Formula, Symmetry, Functional, Result, experimental value
SrLaRu₂Ge₂, "P4mm, no. 99", r2SCAN, plasma energy 2.5 eV; root mean square Fermi speed 0.28 ×10⁶ m/s; states of both spins at Fermi level 0.73 per eV per atom; electron phonon coupling lambda 0.40; transport electron phonon coupling 0.44; phonon energy below which half of the transport coupling lies 13 meV, -
Mg₄In₂N, "I4₁/amd, no. 141", r2SCAN, plasma energy 3.8 eV; root mean square Fermi speed 0.84 ×10⁶ m/s; coupling weighted logarithmic mean phonon energy 18 meV; coupling weighted root mean square phonon energy 26 meV; lambda times mean square phonon energy 110 meV²; phonon energy below which half of lambda lies 18 meV, -
Co₂Al₉, "P2₁/c, no. 14", r2SCAN, plasma energy 3.2 eV; root mean square Fermi speed 0.48 ×10⁶ m/s; states of both spins at Fermi level 0.25 per eV per atom; electron phonon coupling lambda 0.27; transport electron phonon coupling 0.27; phonon energy below which half of the transport coupling lies 28 meV, -
hcp Al, -, r2SCAN, plasma energy (a) 12 eV; plasma energy (c) 13 eV, "Al (Fm-3m): plasma energy 15.1 eV (Drude plasma energy), plasma energy 15 eV"
SrPtSi, "P2₁3, no. 198", PBEsol + spin-orbit coupling, plasma energy 2.5 eV; root mean square Fermi speed 0.54 ×10⁶ m/s; states of both spins at Fermi level 0.19 per eV per atom; electron phonon coupling lambda 0.17; transport electron phonon coupling 0.16; phonon energy below which half of the transport coupling lies 13 meV, -
Mo₂C, "R3̄m, no. 166", r2SCAN, plasma energy 6.1 eV; root mean square Fermi speed 0.61 ×10⁶ m/s; states of both spins at Fermi level 0.48 per eV per atom; electron phonon coupling lambda 0.51; transport electron phonon coupling 0.52; phonon energy below which half of the transport coupling lies 23 meV, "Mo2C (Pbcn): electron–phonon coupling constant 0.51 (polycrystal, by McMillan's formula, inverted McMillan formula)"
Cu₃Si, "Pmmn, no. 59", r2SCAN, plasma energy (a) 8.0 eV; plasma energy (b) 7.1 eV; plasma energy (c) 6.5 eV, -
orthorhombic Mo₂NiB₂, -, r2SCAN, plasma energy 3.4 eV; root mean square Fermi speed 0.37 ×10⁶ m/s; coupling weighted logarithmic mean phonon energy 30 meV; coupling weighted root mean square phonon energy 38 meV; lambda times mean square phonon energy 360 meV²; phonon energy below which half of lambda lies 27 meV, -